Calculated properties

Compound & Space group & Case & Theory & Remark & Volume [Å^3/atom] & experimental value \\
\hline
LiCaGaAs$_2$ & No. 156 & biaxially strained by -3.6% in the (0001) plane & PBE+D3 & - & 20.0 & - \\
δ-GaSe & - & biaxially strained by +2.4% in the (0001) plane & CHGNet 0.3.0+D3(BJ) (machine-learned potential) & - & 24.4 & unstrained GaSe (P63mc): volume 24.41 Å³/atom (diffraction) \\
SrSc$_2$B$_2$O$_7$ & No. 155 & - & DFT (PBEsol) & - & 16.4 & - \\
NiAgCu2 & R3m & - & DFT (PBE) & - & 13.2 & - \\
PdNi$_3$In$_2$ & No. 187 & biaxially strained by -0.5% in the (0001) plane & DFT (PBEsol) & - & 15.7 & - \\
K$_6$TaNbSe$_{16}$ & No. 5 & biaxially strained by +1% in the (001) plane & SevenNet-0 (machine-learned potential) & - & 32.0 & - \\
Pt$_4$SSe$_4$Te$_3$ & No. 156 & biaxially strained by +1.5% in the (0001) plane & PBE+D3(BJ) & - & 21.1 & - \\
ZrTe$_2$ & No. 164 & - & PBE+D3(BJ) & - & 28.4 & - \\
rock-salt TiN & Fm-3m & +1% biaxial strain in the (110) plane & GFN1-xTB (tight binding) & - & 9.3 & unstrained TiN (Fm-3m): volume 9.49 Å³/atom (diffraction) \\
GaSb & No. 107 & at a pressure of 1.5 GPa & DFT-LDA & - & 23.5 & - \\
InNbC$_2$ & No. 186 & - & PET-OMAD-S (machine-learned potential) & - & 15.1 & - \\
ordered Ge$_{2.5}$Si$_{0.5}$C & No. 160 & biaxially strained by -2% in the (0001) plane & DFT (PBEsol) & - & 16.1 & - \\
CsPbBr$_3$ & No. 38 & +2.4% uniaxial strain parallel to [010] & DFT-LDA & - & 37.4 & unstrained CsPbBr3 (Pnma): volume 39.83 Å³/atom (diffraction) \\
SnGeSi & P-3m1 & -1.5% uniaxial strain along [11-20] & DFT (PBEsol) & - & 25.2 & - \\
MnSiO$_3$ & No. 161 & at a pressure of 2.5 GPa & DFT (PBEsol) & - & 8.6 & MnSiO3 (P-1) at ambient pressure: volume 11.60 Å³/atom (diffraction) \\
L10 PtMn & - & at 10 GPa, relaxed from the Cmmm structure & DFT (PBEsol) & - & 13.7 & PtMn (P4/mmm) at ambient pressure: volume 14.66 Å³/atom (diffraction) \\
ZrNb$_3$Al$_2$C$_2$ & No. 156 & - & DFT (PBEsol) & - & 14.9 & - \\
EuGaSn & No. 63 & - & PBE+U & - & 28.1 & EuGaSn (P63/mmc): volume 26.69 Å³/atom (292 K, diffraction) \\
Ag$_2$HgSn & No. 216 & - & revPBE & - & 22.4 & - \\
Hf$_2$ZrTaO$_8$ & No. 21 & - & DFT (PBE) & - & 14.1 & - \\
TiNb4VN6 & Pmm2 & at 12 GPa & PET-OMAD-S (machine-learned potential) & - & 9.7 & - \\
HgSn$_2$Zn$_3$O$_6$ & No. 25 & at a pressure of 6 GPa & PBE+D3(BJ) & - & 13.3 & - \\
tetragonal CaTiO$_3$ & No. 140 & biaxially strained by -2.4% in the (001) plane & rigid-ion Morse (force field) & - & 11.0 & unstrained CaTiO3 (I4/mcm): volume 11.76 Å³/atom (298 K, diffraction) \\
NaTlZn$_2$H$_6$ & No. 123 & at a pressure of 5 GPa & PET-OMat-S (machine-learned potential) & - & 10.2 & - \\
ordered NiGe$_{0.25}$Si$_{0.75}$ & No. 6 & biaxially strained by +3% in the (001) plane & GFN1-xTB (tight binding) & doubtful: it relaxed to a cell whose proportions differ from the given one's by over 8% & 14.1 & - \\
PtInTl & No. 216 & - & r2SCAN meta-GGA & - & 23.2 & - \\
ordered Ta$_{0.5}$Nb$_{0.5}$N & No. 187 & - & DFT (PBE) & - & 10.7 & - \\
ordered CdS$_{0.6}$Se$_{0.4}$ & No. 160 & - & MACE-MPA-0 (machine-learned potential) & - & 27.8 & - \\
MnCo & No. 221 & - & DFT (PBEsol) & - & 11.1 & - \\
HfSSe & P2/m & - & rev-vdW-DF2 & - & 23.6 & - \\
cuprite-type Ag$_2$O & - & - & DFT (PBEsol) & - & 17.3 & volume 17.50 Å³/atom (diffraction) \\
RhCo$_2$ & No. 164 & - & DFT (PBE) & - & 12.3 & - \\